Computed values

SOGGA run on gallium tin oxide GaSnO2 (R-3m, No. 166) finished: calculated bandgap = 0.00 eV
LAK run on Pb4S6SeTe (R3m), on the lattice of Sn4S6SeTe finished: mean density of states in a window of roughly ±0.4 eV centred on E_F = 0.362 states/eV per atom
optB88-vdW run on hafnon (hafnium silicate), +3% biaxial strain in the (001) plane finished: cell volume per atom = 11.4 Å³ per atom; vs experiment: unstrained HfSiO4 (I41/amd): volume = 10.73 Å³/atom (diffraction)
DFT-r2SCAN run on Mg2PdAl intermetallic (P63/mmc, No. 194) finished: mean density of states in a window of roughly ±0.2 eV centred on E_F = 0.303 states/eV per atom
SevenNet-0+D3(BJ) (machine-learned potential) run on ordered Hf0.75Zr0.25Se2 (P2/m, No. 10) finished: E_form = -1.22 eV/atom
vdW-DF-cx run on Sn2Ta3SbO12 (P1) finished: m_h* (harmonic average over directions) = 1.317 m_0
DFT-PBEsol run on GeAl2ZrO6 (P-3m1) finished: E_form = -2.57 eV/atom
N12 run on Ti6InPb intermetallic (Pm-3, No. 200) finished: minimum optical phonon frequency ω_min at the Γ point (imaginary modes negative) = 71.79 cm⁻¹